Within SOGGA, a (100)-oriented surface of LaAu2In2 in No. 139 (4.4-Å-thick slab) is found to have a density of states within about 0.2 eV of the Fermi level of 1.162 states/eV per atom. Within PET-OMat-S (machine-learned potential), Mn2Co3Ni3 in No. 99 is found to have a bulk modulus of 111 GPa. A boron-for-gallium substitution (site 1 of 3) in Sc2In3Ga3N8 in No. 156 (substituted fraction x = 1/12) was studied in r²SCAN, where its lattice constant a equals 3.408 Å, its lattice constant c equals 21.71 Å and its change in volume per atom equals -0.348 %. Within SG4, a neutral Rh vacancy in Ca4RhPd3 in P4/mmm (32-atom cell) is found to have a density of states within about 0.4 eV of the Fermi level of 0.397 states/eV per atom. A (10-10)-oriented surface of Sc3Pd2Zn3 in No. 189 (11.9-Å-thick slab) was studied in r²SCAN, where its surface energy equals 1.62 J/m². Within mBEEF, Cd substituting for Ta (3-fold site) in Ba5Ta4O15 in P-3m1 (1 in 4) (remark: doubtful: it includes the strain energy of another functional's geometry) is found to have a substitution energy of 11.58 eV. Within r²SCAN, Y4PtGa12 in Im-3m is found to have a lattice constant a of 8.572 Å. Experimentally, it has a = 8.53 Å (X-ray diffraction). Mn substituting for Cu in ZrCuGa in Pnma (1 in 8) was studied in PBEsol, where its density of states within about 0.4 eV of the Fermi level equals 0.692 states/eV per atom, its spin polarisation near the Fermi level equals 1.99 % and its largest spin moment on one atom equals 1.864 μB. A molybdenum-for-tungsten substitution (next to 8 W) in TaW3 in No. 123 (substituted fraction x = 1/24) was studied in r2SCAN+D3(BJ)+SOC, where its density of states within about 0.4 eV of the Fermi level equals 0.368 states/eV per atom. Within HSE06, a (010) surface slab of Y3FeAg (~8 Å thick, indexed on the ordered crystal's axes) is found to have a work function of 2.86 eV. An ultrathin sheet of CaBi2O4 in No. 166 (1L) was studied in HSE06, where its electron affinity equals 1.13 eV. A vanadium-for-rhenium substitution in tetragonal Ba2CaReO6 (substituted fraction x = 1/4) was studied in PET-OMAD-S (machine-learned potential) (remark: doubtful), where its substitution energy equals -2.57 eV. ScNi2AsO6 in No. 146 was studied in GAM, where its largest spin moment on one atom equals 1.413 μB. Within HSE06+D3(BJ), an antimony-for-zirconium substitution in Hf2ZrS4Se2 in No. 1 (substituted fraction x = 1/4) is found to have a substitution energy of 5.04 eV. Within HSE06, a rhodium-for-copper substitution in CuInTe2 in No. 122 (substituted fraction x = 1/8) is found to have a calculated gap between filled and empty levels of 0.000 eV. Neutral antisite bismuth on the gallium sublattice in In6GaBi in No. 123 (32-site supercell, all Δμ = 0 relative to the elemental phases) was studied in SevenNet-0 (machine-learned potential) (remark: doubtful: it relaxed to a cell whose proportions differ from the given one's by over 8%), where its formation energy equals -0.04 eV. Within HSEsol, a (010)-oriented surface of IrB in No. 62 (5.7-Å-thick slab) (remark: doubtful: it includes the strain energy of another functional's geometry) is found to have a surface energy of 2.60 J/m². An iron-for-aluminum substitution in L10 TiAl (substituted fraction x = 1/16) was studied in vdW-DF-cx, where its density of states within about 0.4 eV of the Fermi level equals 0.876 states/eV per atom. A neutral missing arsenic atom in Ga3P2As in No. 186 (36-site supercell) was studied in PBEsol+D3(BJ) (remark: doubtful), where its calculated widest gap near the Fermi level equals 0.298 eV. Within vdW-DF, an iridium-for-silver substitution in orthorhombic AgAlO2 (substituted fraction x = 1/8) (remark: doubtful: it includes the strain energy of another functional's geometry) is found to have a substitution energy of 2.91 eV. Within HSE06, a (001)-oriented surface of HgP2 in No. 96 (9.8-Å-thick slab) is found to have an ionization potential of 5.11 eV. Neutral antisite iridium on the scandium sublattice (next to 6 Ag, 2 Ir and 6 Sc) in Sc6IrAg5 in No. 71 (24-site supercell) was studied in r²SCAN, where its density of states within about 0.4 eV of the Fermi level equals 0.671 states/eV per atom. A (110)-oriented surface of AuAgIn in No. 107 (4.5-Å-thick slab) was studied in LDA (remark: doubtful: it includes the strain energy of another functional's geometry), where its surface energy equals 1.08 J/m². Within PBEsol, a palladium-for-silver substitution in Ag4Al in No. 12 (substituted fraction x = 1/24) is found to have a lattice constant a of 9.027 Å, a lattice constant b of 4.047 Å, a lattice constant c of 6.259 Å, a mean distance from the doped site to its 12 nearest neighbours of 2.813 Å and a change in volume per atom of -0.523 %. A tin-for-phosphorus substitution in AlPSe3 in No. 12 (substituted fraction x = 1/6) was studied in TASK, where its calculated widest gap near the Fermi level equals 0.984 eV and its calculated gap between filled and empty levels equals 0.000 eV. A neutral missing oxygen atom in SrPbTeO6 in No. 149 (27-site supercell, all Δμ = 0 relative to the elemental phases) was studied in LDA (remark: doubtful: it includes the strain energy of another functional's geometry), where its formation energy equals 2.97 eV. Neutral antisite magnesium on the copper sublattice in Mg4AuCu in No. 97 (48-site supercell, all Δμ = 0 relative to the elemental phases) was studied in r2SCAN+SOC (remark: doubtful: it includes the strain energy of another functional's geometry), where its formation energy equals 0.62 eV. A lithium-for-tin substitution in SnC in No. 166 (substituted fraction x = 1/14) was studied in r²SCAN, where its substitution energy equals -0.69 eV. Within PET-OMAD-S (machine-learned potential), Pd6AgZn2 in No. 69 is found to have a formation energy of -0.29 eV per atom. Mg2TiO4 in No. 91 was studied in AM05 (remark: doubtful: it includes the strain energy of another functional's geometry), where its formation energy equals -2.85 eV per atom. In experiments on Mg2TiO4 (Fd-3m), the formation enthalpy is -2164 kJ/mol (298 K). A (110)-oriented surface of ordered In0.5Ga0.5Bi in No. 122 (6.9-Å-thick slab) was studied in HSE06 (remark: doubtful: it includes the strain energy of another functional's geometry), where its surface energy equals 0.34 J/m². A neutral missing rhodium atom in RhPt2Zn4 in No. 139 (28-site supercell) was studied in HSE06, where its density of states within about 0.4 eV of the Fermi level equals 0.272 states/eV per atom.